* Nb2Co2In in P4/mbm: r²SCAN average volume per atom 15 Å^3/atom
* Ca2MgZn in Cmcm: r²SCAN average volume per atom 28 Å^3/atom
* Rb2TlUTe4 in P2/m: r2SCAN+rVV10 average volume per atom 39 Å^3/atom
* CrVSe3 in R-3: r²SCAN average volume per atom 20 Å^3/atom
* MgBeTe2 in I-42d: r2SCAN+rVV10 average volume per atom 27 Å^3/atom
* CaRh3O6 in P21/m: r²SCAN average volume per atom 11 Å^3/atom
* BaMgRhIn2 in P4/mmm: r²SCAN average volume per atom 27 Å^3/atom
* Co2Ni13 in P-1: r²SCAN average volume per atom 11 Å^3/atom
* Y3Ni2Ru in P4/mmm: r²SCAN average volume per atom 19 Å^3/atom
* YbAlB4 in Cmmm: r²SCAN average volume per atom 10 Å^3/atom; vs expt.: YbAlB4 (Pbam): volume 9.93 Å³/atom (298 K, diffraction)
* Zr2Sn in P63/mmc: r²SCAN average volume per atom 22 Å^3/atom
* GaAl2VO6 in R3: r2SCAN+U average volume per atom 9 Å^3/atom
* RbAuPo2 in P4/mbm: r2SCAN+rVV10 average volume per atom 37 Å^3/atom
* Na2PmErTe4 in P2/m: r2SCAN+rVV10 average volume per atom 31 Å^3/atom
* LiY4S5 in I4/m: r²SCAN average volume per atom 21 Å^3/atom
* FeNi2Pd9 in P4/mmm: r²SCAN average volume per atom 14 Å^3/atom
* Na4PbGe2Se6 in C2: r2SCAN+rVV10 average volume per atom 25 Å^3/atom
* Ba2Sr4As3O2 in I4/mmm: r2SCAN+rVV10 average volume per atom 28 Å^3/atom
* Tl3MnHf2Se6 in C2/m: r2SCAN+rVV10 average volume per atom 26 Å^3/atom
* SrRh2Ga3 in P6/mmm: r²SCAN average volume per atom 18 Å^3/atom
* Cs2CuF5 in P4/mmm: r²SCAN average volume per atom 21 Å^3/atom
* Sc2TaRu5B2 in P4/mbm: r²SCAN average volume per atom 14 Å^3/atom
* RaSr3Sn2 in Pmc21: r²SCAN average volume per atom 41 Å^3/atom
* K2Zn2MnS4 in C2/m: r²SCAN average volume per atom 22 Å^3/atom
* Sr2Pd3AgSn4 in P-4m2: r²SCAN average volume per atom 24 Å^3/atom
* Fr2NaMoI6 in Fm-3m: r2SCAN+U+rVV10 average volume per atom 42 Å^3/atom
* Gd2Co2I in P-6m2: r²SCAN average volume per atom 24 Å^3/atom
* Rb2Cu4Cm4S9 in C2/m: r²SCAN average volume per atom 23 Å^3/atom
* RbLiMgPo2 in I-4m2: r2SCAN+rVV10 average volume per atom 34 Å^3/atom
* Mg2ScPaN4 in P2/m: r²SCAN average volume per atom 12 Å^3/atom
* YGaSi in P63/mmc: r²SCAN average volume per atom 20 Å^3/atom
* Hf5ZrAl3 in P63/mcm: r²SCAN average volume per atom 20 Å^3/atom